First-principles data

With PBEsol, we obtain for CuDyGe in P63mc, hexagonal a longitudinal speed of sound of 4.52 km/s, a transverse speed of sound of 2.65 km/s and a Debye temperature of 330 K.
Calculations on RbPSe6 in Pca21, orthorhombic with HSE06+D3 yield a calculated least direct gap of 2.76 eV.
Calculations on RhCeAs in Pnma, orthorhombic with r²SCAN+rVV10 yield a lattice constant a of 7.588 Å, a lattice constant b of 4.404 Å and a lattice constant c of 7.150 Å. In experiments on it, a = 7.535, b = 4.308, c = 7.365 Å (on the paper's own axes).
With r²SCAN0, we obtain for titanium oxybromide in Pmmn, orthorhombic a calculated least direct gap of 3.54 eV. When it is measured, the band gap is 2.0 eV (single crystal, transmittance edge).
Calculations on Pb2MnO4 in P-421c with r²SCAN+U yield a spin moment of Mn of 2.61 μB.
Calculations on EuKSiS4 in P21, monoclinic with PBEsol yield a spin moment of Eu of 6.35 μB.
With HSEsol, we obtain for CdI2-type titanium dichloride in P-3m1, trigonal (remark: in its own antiferromagnetic order) a magnetic moment of 0.00 μB per atom.
With HSE06, we obtain for chalcopyrite copper gallium sulfide a calculated band gap of 2.15 eV. As measured, CuGaS2 (I-42d) has a band gap of 2.5 eV (10 K, free-exciton photoluminescence).
With LAK, we obtain for thallium bismuth sulfide in R-3m, rhombohedral a calculated least direct gap of 1.20 eV. When TlBiS2 (R-3m) is measured, the band gap is 0.4 eV.
With HSE06, we obtain for cubic Laves phase V2Hf a volume of 17.4 Å³ per atom. When it is measured, the volume is 16.97 Å³/atom (diffraction).
With PBE+D3, we obtain for K2Mn(SO4)2·2H2O in P-1, triclinic (remark: D3 may have made this false) a lattice constant a of 6.550 Å, a lattice constant b of 7.356 Å, a lattice constant c of 10.719 Å, a cell angle α of 72.66 degrees, a cell angle β of 74.25 degrees and a cell angle γ of 69.63 degrees.
Calculations on Ba5B3O9F in Pnma, orthorhombic with PBE yield a volume of 16.7 Å³ per atom. Measurements on it find a volume of 16.12 Å³/atom (293 K, diffraction).
With PET-OMat (a learned potential that was trained on PBE), at its own relaxed structure and not DFT's, we obtain for Au2V in Cmcm, orthorhombic (remark: in space group I4/mmm) a volume of 16.8 Å³ per atom. As measured, it has a volume of 15.93 Å³/atom (diffraction).
Calculations on fcc calcium in Fm-3m, cubic with PBE yield a bulk modulus of 17 GPa. In the lab, Ca (Fm-3m) shows a bulk modulus of 18.263 GPa (298 K, isothermal).
With r2SCAN, we obtain for BiAgP2Se6 in R-3, rhombohedral a lattice constant a of 6.708 Å and a lattice constant c of 41.757 Å. Experimentally, it has a = 6.644, c = 39.636 Å (powder X-ray diffraction).
Calculations on beryllium telluride in F-43m, cubic with optB88-vdW yield a calculated least direct gap of 3.70 eV. In experiments on it, the smallest direct gap is 4.1 eV (zinc blende, 300 K, optical reflection).